Computed values

We ran MACE-MPA-0 (machine-learned potential) on Ca2Au3Si in #166 and found that its volume per atom is 20.5 Å³ per atom.
When TiTa2N in #129 is calculated with SCAN, the volume per atom is 13.9 Å³ per atom.
When A15 triniobium germanide (+1.5% uniaxial strain along [110]) is calculated with r2SCAN, the volume per atom is 17.1 Å³ per atom. In experiments on unstrained Nb3Ge (Pm-3n), the volume is 17.25 Å³/atom (diffraction).
When K2TaNbO6 in #44 is calculated with r2SCAN, the volume per atom is 12.8 Å³ per atom.
When BaGaGeF in #129 is calculated with HSE06, the volume per atom is 22.3 Å³ per atom.
When Ca2HfS4 in I4/mmm is calculated with PBEsol, the volume per atom is 23.8 Å³ per atom.
When Ag2TlPO4 in #121 is calculated with PBEsol, the volume per atom is 14.5 Å³ per atom.
When GeSn3 in I-42d is calculated with MACE-MPA-0 (machine-learned potential), the volume per atom is 32.1 Å³ per atom.
When ZrNbSe4 in #119 is calculated with PBEsol, the volume per atom is 22.7 Å³ per atom.
When Rb2NaCaF6 in #225 (at 9 GPa) is calculated with SCAN+rVV10, the volume per atom is 14.5 Å³ per atom.
When HfTiN2S in #107 (-1% biaxial strain in the (001) plane) is calculated with PBEsol, the volume per atom is 17.8 Å³ per atom.
We ran r²SCAN+SOC on LaHg3Al in I4mm and found that its volume per atom is 23.8 Å³ per atom.
We ran r2SCAN on Rb2SnBrCl3I2 in #42 and found that its volume per atom is 35.8 Å³ per atom.
We ran PBEsol on Na2In3Cl5 in C2/m and found that its volume per atom is 26.7 Å³ per atom.
We ran Tersoff (force field) on 4H-germanium (+2.4% biaxial strain in the (11-20) plane) and found that its volume per atom is 23.5 Å³ per atom. When unstrained Ge (Fd-3m) is measured, the volume is 22.64 Å³/atom (298 K, diffraction).
We ran PBEsol on CdHg2Zn2Se5 in I-4m2 (+2% biaxial strain in the (001) plane) and found that its volume per atom is 26.3 Å³ per atom.